DFT results

Within optB86b-vdW, LaZnAl2Ga in No. 107 (on the lattice of LaZnAl2Si) is found to have a calculated VBM–CBM gap of 0.00 eV.
Within HSE06+D3, ordered In0.125Ga0.875Te0.25Se0.75 in No. 156 (+2.4% biaxial strain in the (0001) plane, other dimensions held) is found to have a calculated VBM–CBM gap of 0.83 eV.
ordered GaTe0.25Se0.75 in No. 6 was studied in B1WC, where its calculated VBM–CBM gap equals 1.61 eV.
Within HSE06 hybrid DFT, In2GaP2As in No. 107 is found to have a calculated VBM–CBM gap of 0.00 eV.
Within HSE06 hybrid DFT, Li3AuZn in C2/c (on the lattice of Pd3AuZn) is found to have a calculated VBM–CBM gap of 0.00 eV.
Within SOGGA, HfSn3S6Se2 in No. 156 (-1.5% biaxial strain in the (10-10) plane) is found to have a calculated VBM–CBM gap of 0.25 eV.
Within rev-vdW-DF2, ordered SnSe0.5Te0.5 in No. 8 (+1% uniaxial strain along [100]) is found to have a calculated VBM–CBM gap of 0.25 eV.
Within r2SCAN meta-GGA, Au2CuAgIn4Te8 in No. 38 is found to have a calculated VBM–CBM gap of 0.00 eV.
Ag4Au5Zn in No. 10 (-0.5% uniaxial strain along [100]) was studied in r2SCAN+SOC, where its calculated VBM–CBM gap equals 0.00 eV.
Within DD-PBE0, C10H6Br2N4 in No. 2 is found to have a calculated VBM–CBM gap of 3.58 eV.
Within r2SCANh, C14H8Hg2I4S6 in No. 2 (+1.5% biaxial strain in the (001) plane) is found to have a calculated VBM–CBM gap of 2.67 eV.
Within HSE06 hybrid DFT, RuPd4CoSi3 in No. 38 is found to have a calculated VBM–CBM gap of 0.00 eV.
VFeIrNi in No. 47 (+1% biaxial strain in the (001) plane) was studied in DFT (PBEsol) (remark: doubtful), where its calculated VBM–CBM gap equals 0.00 eV.
CaAgBi in No. 129 was studied in HSE06 hybrid DFT, where its calculated VBM–CBM gap equals 0.00 eV.
gamma-gallium selenide in No. 160 (at 4.5 GPa) was studied in HSE06+D3, where its calculated VBM–CBM gap equals 1.46 eV. Experimentally, GaSe (R3m) at ambient pressure has a band gap of 2.1 eV (Photoluminescence).
Within HSE06 hybrid DFT, Zr2MoC2 in No. 187 is found to have a calculated VBM–CBM gap of 0.00 eV.
Within HSEsol, Cu3AuSn6 in No. 166 (on the lattice of Pd3AuSn6) is found to have a calculated VBM–CBM gap of 0.00 eV.
Ba4Hf3S10 in No. 139 was studied in HSE06 hybrid DFT, where its calculated VBM–CBM gap equals 1.42 eV.
Within HSE06 hybrid DFT, Ba2MgSeO6 in No. 225 (-1.2% biaxial strain in the (001) plane) is found to have a calculated VBM–CBM gap of 2.63 eV.
Within optB88-vdW, scheelite-type yttrium orthovanadate is found to have a calculated VBM–CBM gap of 2.84 eV. Experiment gives YVO4 (I41/amd) a band gap of 3.5 eV.
Within PBEsol+D3(BJ), Ga2AlP3 in No. 8 (+2% biaxial strain in the (010) plane, other dimensions held) is found to have a calculated VBM–CBM gap of 1.28 eV.
Within r2SCAN meta-GGA, In2CS in No. 122 is found to have a calculated VBM–CBM gap of 0.96 eV.
Within r2SCAN meta-GGA, Co3Ni3Cu2 in No. 31 is found to have a calculated VBM–CBM gap of 0.00 eV.
Mg4Ag2Au4InGa in P2/m was studied in DFT (PBEsol), where its calculated VBM–CBM gap equals 0.00 eV.